First-principles data

Task: estimate the DFT-PBEsol result for Na6SiWO8 (P2).
Answer: ρ 4.232 g/cc, mean NN distance 1.952 Å, lattice parameter a 5.274 Å, b lattice parameter 6.626 Å, c-axis length 5.619 Å and conventional unit cell angle β 107.3 degrees

Q: What does DFT-PBE give for CsLi3O2 (P-3m1)?
A: The ρ is 2.292 g/cc, the mean NN distance is 2.067 Å, the lattice parameter a is 5.388 Å and the mean distance between the lithium site and the 2 closest atoms is 1.755 Å.

Task: estimate the rev-vdW-DF2 result for ZnCdSe2 (P-3m1).
Answer: ρ 5.391 g/cc, mean NN distance 2.570 Å, lattice parameter a 4.256 Å, c-axis length 13.19 Å and mean distance between the selenium site and the 4 closest atoms 2.623 Å

Task: estimate the DFT (LDA) result for Ni2PdIrGe4 (Pm).
Answer: ρ 10.38 g/cc, mean NN distance 2.368 Å, lattice parameter a 5.371 Å, b lattice parameter 3.499 Å, c-axis length 6.014 Å and conventional unit cell angle β 90.20 degrees

Q: What does DFT-PBE give for Ti2LaNaS6 (Amm2)?
A: The ρ is 3.402 g/cc, the mean NN distance is 2.427 Å, the lattice parameter a is 9.400 Å, the b lattice parameter is 6.715 Å, the c-axis length is 6.959 Å and the mean distance between the sulfur site and the 2 closest atoms is 2.420 Å.

Task: estimate the DFT-PBEsol result for Al2InN3 (Immm).
Answer: ρ 5.932 g/cc, mean NN distance 2.047 Å, lattice parameter a 2.996 Å, b lattice parameter 4.329 Å, c-axis length 9.100 Å and mean distance between the indium site and the 6 closest atoms 2.227 Å

Q: What does rVV10 give for SnPt2WS8 (Cm)?
A: The ρ is 6.288 g/cc, the mean NN distance is 2.449 Å, the lattice parameter a is 23.06 Å, the b lattice parameter is 3.581 Å, the c-axis length is 6.311 Å and the conventional unit cell angle β is 105.9 degrees.

Task: estimate the DFT (LDA) result for PdNiSi2 (Pmn21).
Answer: ρ 7.069 g/cc, mean NN distance 2.315 Å, lattice parameter a 3.384 Å, b lattice parameter 5.323 Å, c-axis length 5.772 Å and mean distance between the silicon site and the 8 closest atoms 2.479 Å

Task: estimate the DFT-PBE result for AlSc2LaO6 (R32).
Answer: ρ 4.623 g/cc, mean NN distance 1.968 Å, lattice parameter a 5.500 Å, c-axis length 14.47 Å and mean distance between the aluminum site and the 3 closest atoms 1.795 Å

Q: What does rev-vdW-DF2 give for IrOS (P3m1)?
A: The ρ is 9.241 g/cc, the mean NN distance is 2.196 Å, the lattice parameter a is 3.329 Å, the c-axis length is 4.499 Å and the mean distance between the iridium site and the 6 closest atoms is 2.218 Å.

Task: estimate the r2SCAN+D3(BJ) result for PbSrH4 (P4/nmm).
Answer: ρ 5.675 g/cc, mean NN distance 2.209 Å, lattice parameter a 4.217 Å, c-axis length 9.837 Å and avg. 1NN shell distance (H site) 2.586 Å

Q: What does DFT-r2SCAN give for fcc Cs?
A: The ρ is 1.797 g/cc and the mean NN distance is 5.579 Å.
In the lab, Cs (bcc, Im-3m) shows a density of 1.873 g/cm³ (293 K).

Q: What does DFT (LDA) give for cubic HfSrO3?
A: The ρ is 7.769 g/cc, the mean NN distance is 2.201 Å, the lattice parameter a is 4.064 Å and the mean distance between the hafnium site and the 6 closest atoms is 2.032 Å.
As measured, HfSrO3 (Pm-3m) has a = 4.08 Å (perovskite, cubic perovskite cell). As measured, HfSrO3 (perovskite) has a density of 7.74 g/cm³ (from unit-cell volume).

Q: What does DFT-PBE give for NbBiK2O6 (Fm-3m) (pressurized to 2 GPa)?
A: The ρ is 5.725 g/cc, the mean NN distance is 2.183 Å and the mean distance between the potassium site and the 3 closest atoms is 2.901 Å.

Q: What does DFT-PBE give for Ti2CoSi (F-43m)?
A: The ρ is 5.563 g/cc, the mean NN distance is 2.607 Å, the lattice parameter a is 6.020 Å and the mean distance between the titanium site and the 8 closest atoms is 2.607 Å.

Task: estimate the DFT-PBEsol result for Sr2ZnWO6 (Fm-3m).
Answer: ρ 6.913 g/cc, mean NN distance 2.108 Å, lattice parameter a 7.937 Å and mean distance between the zinc site and the 6 closest atoms 2.052 Å
In experiments on Sr2ZnWO6 (Fm-3m), a = 7.956 Å (diffraction).

Task: estimate the rVV10 result for Ge2Sc2Te5 (P-3m1).
Answer: ρ 5.413 g/cc, mean NN distance 2.957 Å, lattice parameter a 4.235 Å, c-axis length 17.25 Å and mean distance between the scandium site and the 6 closest atoms 2.987 Å

Task: estimate the DFT-PBEsol result for Hg7SSe6 (Imm2).
Answer: ρ 7.951 g/cc, mean NN distance 2.625 Å, lattice parameter a 4.325 Å, b lattice parameter 30.25 Å, c-axis length 6.098 Å and mean distance between the mercury site and the 4 closest atoms 2.646 Å

Task: estimate the PBE+D3(BJ) result for Sn2S2SeTe (P3m1).
Answer: ρ 5.576 g/cc, mean NN distance 2.705 Å, lattice parameter a 3.791 Å and mean distance between the tin site and the 6 closest atoms 2.724 Å

Q: What does DFT-PBE give for Mg2CdO3 (Immm)?
A: The ρ is 5.233 g/cc, the mean NN distance is 2.136 Å, the lattice parameter a is 3.119 Å, the b lattice parameter is 4.487 Å, the c-axis length is 9.479 Å and the mean distance between the cadmium site and the 6 closest atoms is 2.314 Å.

Q: What does DFT-PBE give for AgInO (F-43m)?
A: The ρ is 7.638 g/cc, the mean NN distance is 2.564 Å, the lattice parameter a is 5.921 Å and the mean distance between the indium site and the 4 closest atoms is 2.564 Å.

Q: What does DFT-PBEsol give for LiCuO4 (Amm2)?
A: The ρ is 4.052 g/cc, the mean NN distance is 1.846 Å, the lattice parameter a is 3.430 Å, the b lattice parameter is 3.023 Å, the c-axis length is 10.63 Å and the mean distance between the lithium site and the 6 closest atoms is 2.052 Å.

Task: estimate the r2SCAN+D3(BJ) result for ZnGeO3 (R3m).
Answer: ρ 5.425 g/cc, mean NN distance 1.909 Å, lattice parameter a 3.073 Å, c-axis length 20.89 Å and mean distance between the germanium site and the 6 closest atoms 1.985 Å

Q: What does DFT-PBE give for Cd5S3Se2 (R3m)?
A: The ρ is 4.907 g/cc, the mean NN distance is 2.593 Å, the lattice parameter a is 4.273 Å, the c-axis length is 52.40 Å and the mean distance between the cadmium site and the 4 closest atoms is 2.619 Å.